Calculated properties

Zn<sub>2</sub>SSe (Cm, No. 8), +1% biaxial strain in the (100) plane by GGA-PBEsol => harmonic average of the effective mass of holes over crystal directions 0.285 mₑ, E<sub>strained</sub> − E<sub>unstrained</sub> 1.835 meV per atom, ⟨σ<sub>∥</sub>⟩ (tension positive) 1.404 GPa
alpha-lithium aluminium oxide by SevenNet-l3i5 (machine-learned potential) => average volume per atom 8.3 A^3/atom; vs measured: LiAlO2 (P41212): volume = 10.43 Å³/atom (345 K, diffraction)
InGaS3 (R3c) by SCAN => calculated lowest direct bandgap 0.899 eV; vs measured: InGaS3 (P61): band gap = 2.73 eV (imaging spectroscopic ellipsometry)
AuCd (Pm-3m), on the lattice of AuZn by GGA-PBE => mean nearest-neighbor separation 2.755 Å, mean bond length between the Cd site and its 8 nearest neighbours 2.755 Å
SrCaNi<sub>4</sub>As<sub>4</sub> (C2/m, No. 12) by SevenNet-0 (machine-learned potential) (remark: without LO-TO splitting) => highest Γ-point phonon frequency 226 cm⁻¹
TaWCo<sub>6</sub> (P-6m2, No. 187), -0.75% biaxial strain in the (0001) plane by DFT-LDA => calculated band gap 0.00 eV
Hg2CdSeTe2 (Imm2) by GGA-PBEsol => E<sub>f</sub> -0.27 eV/atom
InAsAl<sub>2</sub>P<sub>4</sub> (P3m1, No. 156) by PET-MAD-S 1.6 (machine-learned potential) => C<sub>44</sub> 30.44 GPa, VRH Poisson's ratio 0.326, longitudinal sound velocity v<sub>l</sub> (polycrystalline) 5.585 km/s, transverse sound velocity v<sub>t</sub> of the polycrystalline aggregate 2.839 km/s, Debye temperature (elastic) 336.9 K
InGaAsBi (R3m, No. 160), on the lattice of InGaAsSb by HSE06 hybrid DFT => calculated band gap 0.00 eV
VWSb<sub>2</sub> (P-3m1, No. 164) by RPBE => density of states at the Fermi level 0.793 states/eV per atom, spin polarization around the Fermi energy -29.45 %, largest on-site spin moment 1.622 μ_B
Sc2Sb2SeTe5 (Pm) by PET-MAD-S 1.6 (machine-learned potential) => E<sub>f</sub> -0.86 eV/atom
rock-salt TaC (Fm-3m) by GGA-PBEsol => average volume per atom 11.0 A^3/atom; vs measured: volume = 11.04 Å³/atom (diffraction)